Simulation summary

At the r²SCAN level, CaNd2ZrN4 in Fmm2 (remark: without LO-TO splitting) shows a highest zone-center phonon frequency of 540 cm-1.
At the r²SCAN+rVV10 level, Sc2OsPd in Fm-3m shows a volume of 16.8 Å³/atom.
According to r²SCAN, a (331)-oriented AlInSc$_2$ surface in Fm-3m has a work function of 3.86 eV.
According to r²SCAN, the (211) surface of TmTaB4 in Pbam has a work function of 4.02 eV.
At the Boltzmann equation in r²SCAN+rVV10, with Mg's mass set to 112.4 level, Cd$_3$MgSe$_4$ in P-43m (temperature: 300, grain: 20, mass of: Mg, mass: 112.4) shows a mean lattice thermal conductivity at 300 K by the Boltzmann equation in r2SCAN, with one element's mass changed of 6.28 W/(m K), a lattice thermal conductivity in its best direction at 300 K by the Boltzmann equation in r2SCAN, with one element's mass changed of 6.28 W/(m K), a lattice thermal conductivity in its worst direction at 300 K by the Boltzmann equation in r2SCAN, with one element's mass changed of 6.28 W/(m K), a ratio of the best direction's lattice thermal conductivity to the worst's at 300 K by the Boltzmann equation in r2SCAN, with one element's mass changed of 1.00, a mean lattice thermal conductivity with one isotope of each element at 300 K by the Boltzmann equation in r2SCAN, with one element's mass changed of 6.40 W/(m K) and a mean width of the phonons, as a share of their frequency, at 300 K by the Boltzmann equation in r2SCAN, with one element's mass changed of 2.34 %.
At the HSE level, AlInAg$_2$Se$_4$ in I-4 shows a calculated least direct gap of 1.60 eV, a density of 5.28 g/cm³ and an energy above competing phases of 1 meV/atom.
At the r²SCAN+rVV10 level, TaLiCs$_2$Te$_4$ in Fddd shows a net magnetic moment of 0.00 μB/atom.
At the HSE level, SnPb$_7$Te$_8$ in Fm-3m shows a birefringence at 193 nm on HSE06's bands of 0.000 and a refractive index at 193 nm on HSE06's bands of 1.31.
At the r²SCAN level, Cd$_2$Pt$_6$B in Fm-3m shows a density of 16.98 g/cm³, an energy above competing phases of -66 meV/atom, a cohesive energy of 5.11 eV/atom and a states at Fermi level of 0.52 per eV per atom.
According to r²SCAN, a (10-11)-oriented AlTa$_3$C$_2$ MAX phase surface has a surface energy of 2.53 J/m2.
At the r²SCAN+rVV10 level, zinc germanate in R-3 shows a net magnetic moment of 0.00 μB/atom.
According to r²SCAN, Th2CoC in Cmcm has a density of 11.24 g/cm³, an energy above competing phases of 9 meV/atom, a cohesive energy of 6.35 eV/atom and a states at Fermi level of 0.58 per eV per atom.
According to r²SCAN+rVV10, CaSrF$_4$ in Cmc2$_1$ (remark: without LO-TO splitting) has a highest zone-center phonon frequency of 465 cm-1.
According to Boltzmann equation in r²SCAN, chrysoberyl (beryllium aluminate) has a share of the lattice thermal conductivity that is tunnelling between modes at 300 K by the Boltzmann equation in r2SCAN of 2.65 %, a ratio of the best direction's lattice thermal conductivity to the worst's at 300 K by the Boltzmann equation in r2SCAN of 1.70, a lattice thermal conductivity in its worst direction at 300 K by the Boltzmann equation in r2SCAN of 20.23 W/(m K), a mean width of the phonons, as a share of their frequency, in r2SCAN at 300 K of 0.6 % and a mean lattice thermal conductivity at 300 K by the Boltzmann equation in r2SCAN of 28.40 W/(m K). In experiments on BeAl2O4 (Pnma), the thermal conductivity is 0.23 W/(cm K) (olivine, single crystal).
At the Boltzmann equation in r²SCAN level, SnCa$_6$O$_8$ in Fm-3m shows a share of the lattice thermal conductivity that is tunnelling between modes at 300 K by the Boltzmann equation in r2SCAN of 4.38 %, a ratio of the best direction's lattice thermal conductivity to the worst's at 300 K by the Boltzmann equation in r2SCAN of 1.00, a lattice thermal conductivity in its worst direction at 300 K by the Boltzmann equation in r2SCAN of 8.66 W/(m K), a mean width of the phonons, as a share of their frequency, at 300 K by the Boltzmann equation in r2SCAN of 1.66 % and a mean lattice thermal conductivity in r2SCAN at 300 K of 8.7 W/(m K).
At the r²SCAN level, PdMgSr$_3$ in Cm shows a net magnetic moment of 0.00 μB/atom.
At the r²SCAN+rVV10 level, Sn$_2$Mg$_2$SbP$_3$ in C2 shows a lattice thermal conductivity along a at 300 K by the Boltzmann equation in r2SCAN of 11.64 W/(m K), a lattice thermal conductivity along b at 300 K by the Boltzmann equation in r2SCAN of 9.67 W/(m K), a lattice thermal conductivity along c at 300 K by the Boltzmann equation in r2SCAN of 11.29 W/(m K), a free path beyond which half of the heat is carried at 300 K by the Boltzmann equation in r2SCAN of 215.3 nm, a mean lattice thermal conductivity with one isotope of each element at 300 K by the Boltzmann equation in r2SCAN of 11.16 W/(m K) and a share of the heat-carrying phonons' scattering that is by four-phonon collisions at 300 K by the Boltzmann equation in r2SCAN of 9.0 %.
At the PBEsol, at 300 K with vibrations level, ZnCu$_2$Ni in P4/mmm shows a volume at 300 K with vibrations by PBEsol of 11.55 Å³ per atom. In experiments on ZnCu2Ni (P4/mmm), the volume is 12.01 Å³/atom (diffraction).
At the r²SCAN level, Mn4FeAl5 in C2/m shows a shear modulus of 77 GPa and a Young's modulus of 185 GPa.
At the r²SCAN+rVV10 level, a (110)-oriented AlCuTeS surface in Cc shows a surface energy of 0.58 J/m2.
At the anisotropic Eliashberg theory in r²SCAN level, In$_2$HgCa in I4/mmm shows a superconducting temperature by anisotropic Eliashberg theory in r2SCAN of 1.7 K.
According to r²SCAN with the gap of HSE06, with independent particles, VBiPbO$_5$ in C2/m has a film's extinction coefficient k at 248 nm of 0.69 and a film's refractive index n at 248 nm of 3.03.
According to HSE, Y2CSe in P63/mmc has a calculated least direct gap of 1.01 eV.
According to r²SCAN, K5BiO5 in C2 has a density of 3.70 g/cm³, an energy above competing phases of 41 meV/atom and a cohesive energy of 3.27 eV/atom.